Computed values

compound & space group & method & calculated band gap [eV] & experiment \\
\hline
MoLu2O6 & C2/c & r²SCANh & 3.0 & - \\
IrMnBr6 & C2 & DFT-r2SCAN & 0.0 & - \\
CsCl-type BePd & - & DFT-r2SCAN & 0.0 & - \\
In3GaP4 & P-43m & DFT-HSE06 & 1.6 & In0.75Ga0.25P (P63mc): band gap = 1.6 eV (nanostructure, 10 K, photoluminescence assigned to band-to-band emission) \\
CsAsTeO6 & P312 & DFT-HSE06 & 4.9 & - \\
orthorhombic ScLaO3 & Pnma & DFT-HSE06 & 5.9 & band gap = 6.0 eV (onset of optical conductivity) \\
Mg3TeSe2 & Cc & DFT-HSE06 & 3.2 & - \\
Hf3O3N2 & Cmcm & HSE06+D3 & 4.6 & - \\
GaMgCuSe3 & Cm & DD-r²SCANH with spin-orbit coupling & 1.5 & - \\
Ga4Rh4Ca3 & I-43m & DFT-PBEsol & 0.0 & - \\
Bi3AsS3 & R3m & DFT-HSE06 & 1.7 & - \\
FeNb8 & I4/mmm & DFT-r2SCAN & 0.0 & - \\
KZnSb & P63/mmc & r²SCAN+rVV10 & 1.1 & - \\
ZnTi3N & P4/mbm & DFT-r2SCAN & 0.0 & - \\
LiPd4Bi & C2/m & DFT-r2SCAN & 0.0 & - \\
BeCu2SiTe4 & I-4 & r²SCAN+rVV10 & 0.8 & - \\